Computed values

Be$_2$SiC$_2$ (P4$_2$/nmc, tetragonal)
functional: r²SCAN
magnetization M: 0.00 Bohr magnetons per atom

La$_2$Si$_3$ (Imm2, orthorhombic)
functional: r²SCAN
mean atomic volume: 25.2 Å³/atom

TaO(PO$_4$) (Cmcm, orthorhombic)
functional: r²SCAN
mean atomic volume: 14.8 Å³/atom
expt.: TaO(PO4) (P21/c): volume = 14.08 Å³/atom (diffraction)

Ga$_3$SnTe$_4$ (C2/m, monoclinic)
functional: HSE
computed minimum direct band gap: 1.02 eV